Calculated properties

WSiC2 (P63mc) | PBEsol | density of states within about 0.2 eV of the Fermi level 0.359 states/eV per atom | shear modulus (Hill average) 114.5 GPa | Young's modulus (Hill average) 295.4 GPa | elastic constant C11 411.6 GPa | elastic constant C12 154.1 GPa | elastic constant C13 125.2 GPa
tetragonal BaFe$_2$As$_2$, +1.2% (001) biaxial strain | LDA | density of states within about 0.2 eV of the Fermi level 0.604 states/eV per atom
Ga3 Hf5 (P6$_3$/mcm), -2.4% (0001) biaxial strain | r2SCAN | density of states within about 0.4 eV of the Fermi level 0.584 states/eV per atom | energy relative to the unstrained cell 22.70 meV/atom | mean in-plane stress, positive in tension -8.131 GPa
Cu2 Mg1 O4 Zn1 (Pm) | MACE-MPA-0 (machine-learned potential) (remark: without LO-TO splitting) | highest zone-center phonon frequency 526 cm-1
Al3 As1 P2 (P3m1), at the lattice parameters of Ga$_3$P$_2$As | GW (G0W0@PBE) | calculated band gap 1.9 eV
rock-salt InN (Fm-3m) | PBEsol | longitudinal speed of sound in a polycrystal 6.043 km/s | transverse speed of sound in a polycrystal 3.513 km/s | elastic Debye temperature 495.7 K; vs expt.: InN (P63mc): Debye temperature 660 K (298 K)
Ca1 F1 Mg1 N1 (I-4m2) | PET-MAD-S 1.6 (machine-learned potential) | formation energy -2.1 eV/atom
ordered Hf$_{0.5}$Zr$_{0.5}$S$_2$ (P-3m1) | PBE+D3(BJ) | calculated band gap 0.7 eV
ordered As$_2$Se$_{1.5}$S$_{1.5}$, atomically thin sheet | GLLB-SC | mean electron effective mass 0.99 m_e
S3 Sb2, atomically thin sheet, uniaxially strained by +0.8% along a shortest lattice vector | BLYP | ionization energy 5.7 eV
Ag6InSn (Pmm2) | r2SCAN | formation energy 0.1 eV/atom
Al1 As3 Ga1 In1 (Imm2), +1.5% (100) biaxial strain | PBE | lattice constant a 4.122 Å | lattice constant b 4.225 Å | lattice constant c 17.95 Å | density 4.636 g/cm³ | mean distance to the nearest neighbour 2.537 Å | shortest distance from In to its first shell of neighbours 2.659 Å
Al1 B3 N4 (P-6m2) | LDA | formation energy -0.8 eV/atom
ScInSe3 (I-4m2), -1.5% biaxial strain in the (001) plane | PBEsol | volume 25 Å³/atom
Al1 O4 Ta1 (Cmmm) | r2SCAN | volume 10 Å³/atom; vs expt.: Al1 O4 Ta1 (C2/m): volume 11.73 Å³/atom (diffraction)
Cr1 N1 (P-6m2), +3.38% shear, axes [1-100] and [11-20] | rev-vdW-DF2 | density of states within about 0.2 eV of the Fermi level 0.697 states/eV per atom | mean Fermi velocity 3.303 10⁵ m/s | energy relative to the unstrained cell 7.322 meV/atom | shear stress 8.691 GPa
NbH (I4/mmm), +0.75% biaxial strain in the (001) plane | PBEsol (remark: without LO-TO splitting) | highest zone-center phonon frequency 1738 cm-1
C1 Si1 (P3m1) | Tersoff (force field) | bulk modulus 224 GPa; vs expt.: C1 Si1 (β (3C), F-43m): bulk modulus 225 GPa (298 K, from elastic constants)
Ba1 O6 Pb1 Zr2 (P4/mmm), +2% strain applied along the [100] axis | GLLB-SC | calculated band gap 6.0 eV
WC-type MoN (P-6m2) | r2SCAN (remark: without LO-TO splitting) | highest zone-center phonon frequency 498 cm-1
face-centered cubic Au | AM05 | volume 17 Å³/atom; vs expt.: volume 16.96 Å³/atom (diffraction)
Au1 O2 (Fm-3m) | LDA | density of states within about 0.2 eV of the Fermi level 0.805 states/eV per atom | mean Fermi velocity 3.316 10⁵ m/s | energy relative to the Cmcm structure 138.6 meV/atom
B2 NiZn, -2.4% strain applied along the [001] axis | r2SCAN | calculated band gap 0.0 eV
B3 Ga1 In2 Sb6 (P3m1) | PET-MAD-S 1.6 (machine-learned potential) | lowest optical phonon at the zone centre (negative if imaginary) 24.84 cm⁻¹